Task: estimate the PBEsol+DMFT result for CaLa$_{2}$Ni$_{2}$ in P2/m, no. 10.
Answer: largest long-lived d-shell local moment in the paramagnetic state 0.034 Bohr magnetons, largest unscreened (instantaneous) d-shell local moment 1.000 Bohr magnetons and quasiparticle mass enhancement 1.084

Q: What does B1WC give for Be$_{4}$SeO$_{7}$ in F$\bar{4}$3m, no. 216 (in the Be$_{4}$TeO$_{7}$ lattice)?
A: The computed lowest direct band-gap energy E$_{dir}$ is 1.243 eV.

Q: What does rVV10 give for Rb$_{2}$Zn$_{2}$H$_{4}$ClF in I4/mmm, no. 139?
A: The bulk modulus B$_{0}$ is 43 GPa.

Task: estimate the HSE06 result for Hf2InAl in I-4m2.
Answer: DOS near E$_{F}$ (about ±0.2 eV) 0.288 states/eV per atom and average Fermi velocity 4.411 10⁵ m/s

Task: estimate the MS1 result for rhombohedral BiAlO$_{3}$ in R3c, no. 161.
Answer: atomic volume 11.2 Å³/atom

Q: What does HSE12 give for Al$_{3}$Ga$_{2}$PAs$_{4}$ in Imm2, no. 44?
A: The atomic volume is 22.3 Å³/atom.

Task: estimate the PBEsol result for Sc$_{8}$In in I4/mmm, no. 139.
Answer: DOS near E$_{F}$ (about ±0.2 eV) 1.733 states/eV per atom, isotropic shear modulus μ (Hill approximation) 28.08 GPa, polycrystalline Young's modulus (Hill) 72.82 GPa, c$_{11}$ 103.1 GPa, c$_{12}$ 27.88 GPa and c$_{13}$ 48.38 GPa

Task: estimate the r2SCAN result for VCr$_{2}$ in Fd$\bar{3}$m, no. 227.
Answer: computed band gap 0.00 eV

Task: estimate the MS2 result for NaGaPH in P3m1.
Answer: atomic volume 17.5 Å³/atom

Task: estimate the LDA result for Cs2KRuH6 in Fm-3m (remark: without LO-TO splitting).
Answer: ω$_{max}$(Γ) 1823 1/cm

Task: estimate the r²SCAN+D4 result for CsGaSbH in P3m1, no. 156.
Answer: hole effective mass (harmonic mean over directions) 0.131 mₑ

Task: estimate the rSCAN result for Zr2VRh in P4/mmm.
Answer: DOS near E$_{F}$ (about ±0.2 eV) 1.099 states/eV per atom and average Fermi velocity 3.162 10⁵ m/s

Task: estimate the HSEsol result for Sc$_{2}$PdAg in Fm$\bar{3}$m, no. 225.
Answer: computed band gap 0.00 eV

Task: estimate the r2SCAN result for MgGeP$_{2}$O$_{8}$ in C2/m, no. 12.
Answer: enthalpy of formation -2.44 eV/atom

Q: What does r²SCAN+D3(BJ) give for 2H-VS$_{2}$ in P6$_{3}$/mmc, no. 194?
A: The total magnetic moment per atom is 0.32 μB per atom.

Q: What does r2SCAN give for Ba2ZrSnO6 in Fm-3m (at 1.5 GPa)?
A: The a is 8.306 Å, the mass density is 6.729 g/cc, the mean nearest-neighbour (NN) spacing is 2.241 Å, the minimum first-shell coordination distance d$_{min}$ of Sn is 2.064 Å, the longest Sn–neighbour distance in the first coordination sphere is 2.064 Å and the relative volume change is -0.897 %.

Task: estimate the PBEsol result for InGa$_{2}$P$_{3}$ in Pmm2, no. 25.
Answer: enthalpy of formation -0.32 eV/atom

Task: estimate the Tersoff (force field) result for 2H-SiGe.
Answer: highest phonon frequency at q = 0 for the cell used in the calculation 446.6 1/cm and ΔE$_{mix}$ vs. P63/mmc Si and P63/mmc Ge 8.959 meV per atom

Task: estimate the LDA result for 2H-WTe2 in P63/mmc (+0.8% uniaxial strain along [0001]).
Answer: total energy per atom referenced to zero strain 0.230 meV per atom and longitudinal stress in uniaxial tension (+) or compression (−) 0.381 GPa

Q: What does WC give for Ca3NSb in Pm-3m (at 1.5 GPa)?
A: The computed lowest direct band-gap energy E$_{dir}$ is 0.298 eV.

Task: estimate the HSE06 result for Ti2Ru3P2 in R3m.
Answer: computed lowest direct band-gap energy E$_{dir}$ 1.436 eV

Task: estimate the TASK result for KNa2CdH5 in Immm.
Answer: hole effective mass (harmonic mean over directions) 0.604 mₑ

When ScVO4 (I41/amd) at ambient pressure is measured, the volume is 11.72 Å³/atom (diffraction).
Task: estimate the PBEsol result for zircon-type ScVO$_{4}$ (under an applied pressure of 4 GPa).
Answer: atomic volume 11.3 Å³/atom

Task: estimate the r2SCAN result for NbCo$_{2}$Zn in Fm$\bar{3}$m, no. 225.
Answer: atomic volume 12.7 Å³/atom